Computed values

| formula | space group | system | experiment | method | remark | theoretical bandgap [eV] |
|---|---|---|---|---|---|---|
| distrontium silicate (Sr2SiO4) | Fddd, No. 70 | (010) facet, 10.2 Å slab | - | HISS | - | 4.67 |
| potassium plutonium chloride K2PuCl6 | C2/m, No. 12 | - | - | HISS | - | 4.07 |
| Ti3RuPd4 intermetallic | P4/mmm, No. 123 | (110) facet, 11.2 Å slab | - | BEEF-vdW | - | 0.00 |
| chromium gallium selenide CrGaSe3 | Cmc2_1, No. 36 | - | - | HSE06 | doubtful: the run may have ended in a false, metastable or unconverged electronic or spin state | 1.14 |
| La2PdCuGe2 | P-6m2 | (11-20) surface, 6.4 Å film | - | PBEsol | - | 0.00 |
| PdNiGeSi | Pmc2_1, No. 26 | - | - | PBEsol | - | 0.00 |
| scandium copper selenide Sc5CuSe8 | F-43m, No. 216 | - | - | r²SCAN | - | 1.14 |
| GeSi2 | I4_1/amd, No. 141 | (110) facet, 8.3 Å film with H-terminated surfaces | - | PBEsol | - | 1.39 |
| In3AsS3 | Cm | - | - | HSE03 | - | 0.98 |
| Cd3S2Te | P3m1, No. 156 | (11-20) facet, 6.4 Å slab | - | HISS+SOC | - | 2.62 |
| BiSb3Te6 | - | (010) film, about 8 Å thick (on the ordered crystal's own axes), with Se for the outermost Te | - | HSE06 | - | 1.03 |
| TiMo intermetallic | Pmmn, No. 59 | (100) facet, 6.6 Å slab | - | HSE06 | - | 0.00 |
| linzhiite (iron disilicide) | - | (110) facet, 9.5 Å slab | bulk FeSi2 (β, orthorhombic, Cmce): band gap = 0.87 eV (298 K, direct) | optB86b-vdW | - | 0.00 |
| tungsten ruthenium cobalt silicide WRu3CoSi5 | P4mm, No. 99 | (110) facet, 6.2 Å slab | - | HISS | - | 0.00 |
| hafnium zirconium niobium nitride Hf2ZrNbN4 | P-6m2, No. 187 | - | - | HSE06 | - | 0.00 |
| Hf2PdAu3 intermetallic | P4mm, No. 99 | (110) facet, 9.9 Å slab | - | r2SCAN+rVV10+SOC | - | 0.00 |
| ordered Si0.5Ge0.5S2 | P2_1, No. 4 | - | - | HSE06+D3(BJ) | - | 3.67 |
| Nb3W2Mo2 | R-3m | (10-11) surface, 3.8 Å film | - | HISS | - | 0.00 |
| BaIn2Te4 | P4/nbm | - | - | HSE12 | - | 1.79 |
| Au6Ag5Sn intermetallic | C2/m, No. 12 | - | - | HSE12s | - | 0.00 |
| V3W | Cmcm | - | - | r²SCAN | - | 0.00 |
| LaAgZn2 intermetallic | Pnma, No. 62 | - | - | BLYP | - | 0.00 |
| Hf2Co2Au intermetallic | P4/mbm, No. 127 | (100) facet, 6.9 Å slab | - | HSE03 | - | 0.00 |
| TaRuRhGa | I-4m2 | (100) surface, 8.2 Å film | - | HISS | - | 0.00 |
| manganese iron cobalt germanide Mn6Fe3Co2Ge | Cmmm, No. 65 | - | - | PBEsol | - | 0.00 |
| tristrontium diarsenide (Sr3As2) | P-3m1, No. 164 | - | - | HSE06 | - | 1.13 |
| Ti4Zn2Al3Ga3 intermetallic | Cm, No. 8 | - | - | HSE12s | - | 0.00 |
| strontium metavanadate (SrV2O6) | C2/m, No. 12 | (110) facet, 10.0 Å slab | - | PBEsol | doubtful: this method may have relaxed the cell to another structure than the given one | 2.45 |
| beta-diarsenic tritelluride | R-3m, No. 166 | - | As2Te3 (C2/m): band gap = 0.43 eV | PBEsol+D3 | doubtful: the gap is so narrow that the bands may be crossed or inverted | 0.10 |
| Cs2PtHgBr6 | I4/mmm | (100) surface, 3.9 Å film | - | HSE06 | - | 2.50 |
| Sc6Zr2Ag intermetallic | P-62m, No. 189 | (10-10) facet, 7.3 Å slab | - | HSE06 | - | 0.00 |
| Sr4Ca3Zn2 | C2/m | - | - | HSE06 | - | 0.00 |